Simulation summary

Formula, Symmetry, System, Theory, Remark, Result, expt.
orthorhombic ZrGeO₄, Cmmm, -, MACE-MPA-0 (machine-learned potential), -, shear modulus (Hill average) 96.33 GPa; Young's modulus (Hill average) 248.4 GPa; Poisson's ratio (Hill average) 0.289; longitudinal speed of sound in a polycrystal 7.707 km/s; transverse speed of sound in a polycrystal 4.197 km/s; elastic Debye temperature 617.0 K, -
trigonal In₂NP, P3m1, (0001) in-plane biaxial strain of +1.5%, vdW-DF3-opt2, -, lowest optical phonon at the zone centre (negative if imaginary) 39.39 cm⁻¹, -
monoclinic AgCdInS₃, Cm, -, GGA-PBEsol, -, volume 24.2 Å³/atom, -
monoclinic ordered Ba₀.₅Ca₀.₅S₂, P2/c, -, r²SCAN, -, formation energy -1.59 eV/atom, -
SrPtGe3, Fmm2, -, MACE-MPA-0 (machine-learned potential), -, highest zone-centre vibration of the computed cell 207.4 cm⁻¹, -
Sr2MnSnO6, I4/m, on the lattice of Sr2TiSnO6, SOGGA, -, net magnetic moment 0.30 μB/atom, -
orthorhombic SbPO₄, Cmcm, -, r2SCAN+rVV10, -, formation energy -2.01 eV/atom, -
C5N4, R3c, at 2 GPa, r2SCAN+D3(BJ), -, volume 12.4 Å³/atom, -
trigonal Sb₃AlN₃P, P3m1, -, HSE, -, volume 21.7 Å³/atom, -
monoclinic W₂VS₅Te, Cm, -, r2SCAN+D3(BJ), -, density 6.755 g/cm³; mean distance to the nearest neighbour 2.413 Å; lattice constant a 15.67 Å; lattice constant b 3.232 Å; lattice constant c 7.470 Å; β of the conventional cell 113.4 °, -
cubic ordered Co₃Si₀.₅Ge₀.₅, Fm-3m, -, BLYP, -, density of states within about 0.4 eV of the Fermi level 1.584 states/eV per atom; spin polarisation near the Fermi level -60.43 %; largest spin moment on one atom 1.042 μB, -
Ta2NbRe, Fm-3m, -, TPSS, -, volume 16.9 Å³/atom, -
Ti4IrAu, P4/mmm, -, MS0, -, volume 16.1 Å³/atom, -
orthorhombic Zr₄Ag₃AuZn₄, Imm2, -, GGA-PBEsol, -, longitudinal speed of sound in a polycrystal 4.531 km/s; transverse speed of sound in a polycrystal 2.328 km/s; elastic Debye temperature 300.9 K, -
orthorhombic CoGe₂, Cmce, (100) in-plane biaxial strain of +1.5%, PET-MAD-S 1.6 (machine-learned potential), without LO-TO splitting, highest zone-center phonon frequency 270 cm-1, -
NiAs-type AlAs, P6₃/mmc, (0001) in-plane biaxial strain of -2.4%, PET-MAD-S 1.6 (machine-learned potential), -, volume 17.7 Å³/atom, unstrained AlAs (F-43m): volume 22.67 Å³/atom (diffraction)
orthorhombic CuAlSTe, I2₁2₁2₁, -, PET-OMAD-S (machine-learned potential), -, bulk modulus 68 GPa, -
tetragonal BeZn₂CdTe₄, P-42m, -, GGA-PBEsol, -, volume 27.8 Å³/atom, -
monoclinic In₃AlPNSb₂, Pm, -, GGA-PBEsol, doubtful: the cell and its end members may not have kept one structure, energy of mixing from In3AlP2Sb2 and In3AlN2Sb2 in the Pm structure 78.70 meV/atom, -
rhombohedral Nb₂Cr₃Mo, R-3m, (0001) in-plane biaxial strain of +1%, r²SCAN, -, volume 14.7 Å³/atom, -
tetragonal Zr₂TiVN₄, I4/mmm, -, GGA-PBEsol, not the ground state, density of states within about 0.2 eV of the Fermi level 0.576 states/eV per atom; spin polarisation near the Fermi level 29.57 %; shear modulus (Hill average) 162.7 GPa; Young's modulus (Hill average) 404.0 GPa; elastic constant C11 547.8 GPa; elastic constant C12 104.9 GPa, -
monoclinic Mg₃BiClI₂, Pm, -, HSE, -, volume 37.7 Å³/atom, -
tetragonal FrCs₂ScF₆, I4/m, -, PET-MAD-S 1.6 (machine-learned potential), -, formation energy -3.53 eV/atom, -
rhombohedral Y₃C, R-3m, -, r²SCAN, -, "density of states within about 0.2 eV of the Fermi level 1.099 states/eV per atom; mean Fermi velocity 1.785 10⁵ m/s; Drude plasma energy (mean over directions) 2.375 eV; Drude plasma energy (in the basal plane) 2.353 eV; Drude plasma energy (along c) 2.418 eV; resistivity times mean free path, ρλ (mean over directions) 21.82 10⁻¹⁶ Ω m²", -
Heusler TiRu2Sn, Fm-3m, -, PBEsol+DMFT, -, largest lasting moment of a d shell in the paramagnet 0.020 μB; largest instantaneous moment of a d shell 1.506 μB, -
GaAl2As2Bi, Cm, on the lattice of GaAl2As2Sb, r²SCAN, -, theoretical smallest direct gap 0.741 eV, -
CdHgZn2Te2Se2, Cm, -, HSE, -, volume 29.0 Å³/atom, -
monoclinic Li₅CuO₄, C2/m, (100) in-plane biaxial strain of -1%, GGA-PBEsol, without LO-TO splitting, highest zone-center phonon frequency 645 cm-1, -
CdZn3Se4, Pm, -, PET-OMat-S (machine-learned potential), -, volume 25.1 Å³/atom, -
monoclinic Sr₂CaIn₂As₄, C2/m, -, optB88-vdW, doubtful: it includes the strain energy of another functional's geometry, energy of mixing from Sr3In2As4 and Ca3In2As4 in the C2/m structure -4.116 meV/atom, -
monoclinic VOCl₂Br, C2/m, same cell size and shape as TaOCl₂Br, HSE06+D3(BJ), -, lowest optical phonon at the zone centre (negative if imaginary) -778.2 cm⁻¹, -
triclinic ordered Si₀.₅Ge₀.₅TeI, P-1, -, r2SCAN+rVV10, -, hole mass (harmonic mean over directions) 0.345 m_e; energy of mixing from SiTeI and GeTeI in the C2/m structure -0.295 meV/atom, -